Cd4SeS3 (space group P-43m) by r²SCAN → volume 26.2 Å³/atom
FeScLa2O6 (space group Pm) by GGA-PBEsol → volume 14.9 Å³/atom
AgAlTe2 (silver aluminium telluride) (space group Amm2), at 0.5 GPa by PBE+D3(BJ) → volume 25.7 Å³/atom [expt.: AgAlTe2 (I-42d) at ambient pressure: volume = 29.31 Å³/atom (diffraction)]
W2GeSi3 (space group Amm2), -0.8% biaxial strain in the (001) plane by PET-OMat-S (machine-learned potential) → volume 13.9 Å³/atom
PbSnSi (space group Pm) by PET-MAD-S 1.6 (machine-learned potential) → volume 31.6 Å³/atom
ZnMgSiO4 (space group Imma), +2.4% uniaxial strain along [010] by MACE-MPA-0 (machine-learned potential) → volume 10.1 Å³/atom
PbGe (space group P63mc), +0.75% biaxial strain in the (11-20) plane by LAK → volume 35.0 Å³/atom
NbWO4 (space group Cmmm) by GGA-PBEsol → volume 11.3 Å³/atom
VNb2TaO10 (space group Amm2) by PET-OMat-S (machine-learned potential) → volume 17.0 Å³/atom
In2SrP2 (space group P63/mmc), +1.5% uniaxial strain along [0001] by GGA-PBEsol → volume 26.0 Å³/atom [expt.: unstrained In2SrP2 (P63/mmc): volume = 25.86 Å³/atom (90 K, diffraction)]
Hg2Cd2Cl3I5 (space group Pmm2), +1% biaxial strain in the (001) plane by PBE+D3(BJ) → volume 35.3 Å³/atom
AlCuAsCl (space group R3m), -1.2% biaxial strain in the (0001) plane by GGA-PBEsol → volume 20.9 Å³/atom
TaNbCSi (space group R3m) by GGA-PBEsol → volume 13.9 Å³/atom
Al5Ga3As8 (space group P3m1), +2.4% biaxial strain in the (11-20) plane by r²SCAN → volume 23.6 Å³/atom
Ta3HfC2As2 (space group P3m1) by MACE-MPA-0 (machine-learned potential) → volume 14.6 Å³/atom
MoWV2Ti2 (space group C2/m) by r²SCAN → volume 15.8 Å³/atom
Sc3GaN4 (space group Fmmm) by r²SCAN → volume 11.0 Å³/atom
NaNbS2 (space group P63/mmc) by GGA-PBEsol → volume 17.4 Å³/atom [expt.: volume = 17.81 Å³/atom (diffraction)]
ZnMg3O4 (space group P4/mmm) by vdW-DF-cx → volume 9.7 Å³/atom
Ga2Al4As3Sb3 (space group Cm) by MACE-MPA-0 (machine-learned potential) → volume 26.4 Å³/atom
FeCo (space group Cmmm), at 4 GPa by GGA-PBEsol → volume 10.7 Å³/atom [expt.: FeCo (Pm-3m) at ambient pressure: volume = 11.66 Å³/atom (diffraction)]
fct FePt by GGA-PBE → volume 14.0 Å³/atom [expt.: volume = 13.70 Å³/atom (diffraction)]
Hf2CN (space group P4/mmm), -1.6% biaxial strain in the (001) plane by revTPSS → volume 11.6 Å³/atom
Li2NiAlO4 (space group C2/m), +3% biaxial strain in the (001) plane by GGA-PBEsol → volume 8.5 Å³/atom
titania-II (space group Pbcn), +0.5% uniaxial strain along [001] by PET-MAD-S 1.6 (machine-learned potential) → volume 10.2 Å³/atom [expt.: unstrained TiO2 (P42/mnm): volume = 10.41 Å³/atom (diffraction)]
TaVSe5 (space group I4mm) by GGA-PBEsol → volume 36.3 Å³/atom
Pb2SnTiO6 (space group P4/mmm) by SevenNet-0 (machine-learned potential) → volume 13.3 Å³/atom
NiFeTe2 (space group P-3m1), -1.2% biaxial strain in the (11-20) plane by GGA-PBEsol → volume 16.9 Å³/atom
SnSi2 (space group I-4m2), -1.6% biaxial strain in the (110) plane by r²SCAN → volume 24.1 Å³/atom
SnGeSe4 (space group P2/m), -1.5% biaxial strain in the (100) plane by DFT-LDA → volume 22.9 Å³/atom
AgTa3 (space group P2/m) by GGA-PBEsol → volume 17.4 Å³/atom
GeSi15 (space group Amm2) by PET-OMAD-S (machine-learned potential) → volume 20.2 Å³/atom